Simulation summary

crystal	symmetry	theory	spin moment at the Ru site [μ_B]	lab value
orthorhombic Ba4Ru3O10	Cmce, #64	BLYP	0.86	ordered moment 1 μB (for Ru, neutron powder diffraction)
K2NiF4-type distrontium ruthenate	-	vdW-DF2	0.75	-
cubic ruthenium(IV) oxide	Pa-3, #205	HSE	1.07	-